rSCAN gives ZrAs [Fm-3m] a volume of 20.3 Å³ per atom. In experiments on ZrAs (P63/mmc), the volume is 20.16 Å³/atom (diffraction).

PBE+D3(BJ) gives HfTi4S3Se7 [P3m1] a volume of 20.4 Å³ per atom.

PET-OMAD-S (machine-learned potential) gives Cu4Zn [P-6m2] a volume of 11.7 Å³ per atom.

r2SCAN gives SiSn [Pm-3m] a volume of 21.0 Å³ per atom.

PBEsol predicts that BaCa2PAs [P4mm] has a volume of 35.3 Å³ per atom.

r2SCAN predicts that β-Ti3Au ((001) biaxial strain, ε = +0.8%) has a volume of 16.6 Å³ per atom. As measured, unstrained Ti3Au (Pm-3n) has a volume of 16.54 Å³/atom (diffraction).

PBEsol predicts that Sr3HfSnO7 [I4mm] (+2.25% biaxial strain in the (001) plane) has a volume of 14.8 Å³ per atom.

PBEsol gives HfSi [P6_3/mmc] a volume of 19.5 Å³ per atom. In experiments on HfSi (Pnma), the volume is 16.97 Å³/atom (diffraction).